Calculated properties

InAlP2 (I-42d), +3% biaxial strain in the (001) plane
functional: DFT (LDA)
remark: without LO-TO splitting
highest Γ-point phonon frequency: 426 cm^-1

GePtS$_{3}$Se (C2/m)
functional: PET-OMAD-S (machine-learned potential)
remark: without LO-TO splitting
highest Γ-point phonon frequency: 338 cm^-1

SnSiO$_{4}$ (I4$_{1}$/a)
functional: DFT (r2SCAN)
remark: without LO-TO splitting
highest Γ-point phonon frequency: 910 cm^-1

MgZn$_{3}$Se$_{3}$Te (P3m1)
functional: DFT (PBEsol)
remark: without LO-TO splitting
highest Γ-point phonon frequency: 302 cm^-1

Ti$_{3}$ZnAl$_{2}$ (Cmmm)
functional: HSE12s
remark: without LO-TO splitting
highest Γ-point phonon frequency: 320 cm^-1

MgSnO3 (P21/m), -2.4% uniaxial strain along [010]
functional: hybrid DFT (HSE06)
remark: without LO-TO splitting
highest Γ-point phonon frequency: 736 cm^-1

Sr$_{2}$Ir$_{3}$Au (R$\bar{3}$m)
functional: PET-OMat-S (machine-learned potential)
remark: without LO-TO splitting
highest Γ-point phonon frequency: 178 cm^-1

TiTa2C3 (Immm)
functional: hybrid DFT (HSE06)
remark: without LO-TO splitting
highest Γ-point phonon frequency: 694 cm^-1

MgNbOsGa (F-43m)
functional: hybrid DFT (HSE06)
remark: without LO-TO splitting
highest Γ-point phonon frequency: 338 cm^-1

Zn$_2$HgBeS$_4$ (I$\bar{4}$2m)
functional: DFT (PBEsol)
remark: without LO-TO splitting
highest Γ-point phonon frequency: 550 cm^-1

BaCuAs (P$\bar{6}$m2)
functional: DFT (LDA)
remark: without LO-TO splitting
highest Γ-point phonon frequency: 198 cm^-1

SO2 (P212121), +3% shear strain between [001] and [010]
functional: r²SCAN+D3(BJ)
remark: without LO-TO splitting
highest Γ-point phonon frequency: 1335 cm^-1
lab value: unstrained SO2 (Aea2): highest zone-centre phonon 1322 cm⁻¹ (infrared absorption)